Q: What does DFT (PBEsol) give for Lu2O2Te (Pmmn)?
A: The formation energy per atom is -2.9 eV atom⁻¹.

Measurements on SiSe2 (bulk chain structure of edge-sharing tetrahedra, Ibam) find a highest zone-centre phonon of 515 cm⁻¹ (Raman).
Task: estimate the r2SCAN+D4 result for SiSe2 (silicon diselenide) (C2/c).
Answer: slope of wavenumber versus pressure for the highest mode at the Brillouin zone centre 6.36 cm⁻¹ per GPa, Grüneisen constant of the highest-wavenumber vibration at the Brillouin zone centre 0.23, dω/dP of the highest Raman-active mode 6.36 cm⁻¹ per GPa, lowest Grüneisen coefficient of Brillouin-zone-centre vibrations with frequencies exceeding 50 cm⁻¹ -0.38, B (hydrostatic compression) 18 GPa and highest zone-centre vibrational wavenumber excluding the longitudinal-optical (LO) shift 494 cm⁻¹